r2SCAN predicts that In2S2Se [Imm2] has a theoretical direct gap Eg,dir of 0.748 eV.

PBEsol predicts that VRu2Zn [P4/mmm] (remark: without LO-TO splitting) has an ω_max(Γ) of 257 cm⁻¹.

PET-MAD-S 1.6 (machine-learned potential) gives Nb3W [Fm-3m] a formation enthalpy of -0.01 eV atom⁻¹.

PBEsol gives Li2PbSSe2 [Cmc21] a B0 of 28 GPa.

LDA gives CaZnOS [P63mc] a cell volume per atom of 16.4 A^3/atom.

PET-MAD-S 1.6 (machine-learned potential) predicts that wolframite InTaO4 (+0.5% [010] uniaxial strain) has a cell volume per atom of 12.0 A^3/atom. Experimentally, unstrained InTaO4 (P2/c) has a volume of 11.98 Å³/atom (diffraction).

AM05 gives Ag3Al [P63/mmc] (remark: doubtful: it includes the strain energy of another functional's geometry) a formation enthalpy of -0.09 eV atom⁻¹.

HSE06 predicts that SrMn2P2 [P-3m1] (remark: doubtful: it relaxed to a cell whose proportions differ from the given one's by over 8%; without LO-TO splitting) has an ω_max(Γ) of 277 cm⁻¹.

evGW0@PBEsol gives moissanite-6H (SiC) ((0001) in-plane biaxial strain of +2.4%) a theoretical direct gap Eg,dir of 4.117 eV. As measured, unstrained SiC (3C, F-43m) has a smallest direct gap of 6.0 eV (298 K).

HSE06 predicts that InBNP [P3m1] (at 7.5 GPa) has an a-axis lattice constant of 3.288 Å, a c lattice constant of 5.599 Å, a density of 5.404 g cm⁻³, an avg. NN distance rNN of 1.794 Å, a shortest B nearest-neighbour distance of 1.523 Å and a maximum distance from B to its first-shell neighbors of 1.523 Å.

rigid-ion Morse (force field) gives CaSc2O4 [Fd-3m] a cell volume per atom of 13.5 A^3/atom. Experiment gives CaSc2O4 (Pnma) a volume of 11.80 Å³/atom (diffraction).

LDA gives Sr2Ru4GaGeAs2 [Amm2] a density of electronic states g(E) within roughly 0.4 eV on either side of the Fermi level of 0.512 states/eV per atom and an E_mix (ref. SrRu2GeAs and SrRu2GaAs, both I4mm) of -1.585 meV/atom.

TPSS gives rock-salt ScS [Fm-3m] (+2.4% uniaxial strain along [110]) a density of electronic states g(E) within roughly 0.2 eV on either side of the Fermi level of 0.519 states/eV per atom and an average Fermi velocity of 7.282 10⁵ m/s.

SevenNet-l3i5 (machine-learned potential) gives ordered Sr0.8Ca0.2O [I4/m] a cell volume per atom of 17.0 A^3/atom.

PBEsol predicts that VTi3C2N2 [P4/mmm] has a formation enthalpy of -1.32 eV atom⁻¹.

Stillinger-Weber (force field) predicts that Hg3Se2Te [Pmm2] (remark: without LO-TO splitting) has an ω_max(Γ) of 212 cm⁻¹.